According to vdW-DF3-opt2, KPb2Cl5 (P21/c) (remark: it relaxed far from the starting structure) has a lattice constant a of 8.804 Å, a lattice constant b of 7.876 Å, a lattice constant c of 12.441 Å and a cell angle β of 90.03 degrees.

According to r²SCAN+D3, Rb2Cu2TiS4 (P42/mcm) has a lattice constant a of 5.546 Å and a lattice constant c of 13.128 Å. Experimentally, it has a = 5.605, c = 13.154 Å (153 K, X-ray diffraction).

According to DFT-HSE06, C54 TiSi₂ (Fddd) has a lattice constant a of 4.811 Å, a lattice constant b of 8.216 Å and a lattice constant c of 8.420 Å. Experimentally, it has a = 4.8, b = 8.268, c = 8.552 Å (diffraction, on the paper's own axes).

At the r²SCAN+D3 level, LaAl (Cmcm) shows a lattice constant a of 9.422 Å, a lattice constant b of 7.747 Å and a lattice constant c of 5.708 Å.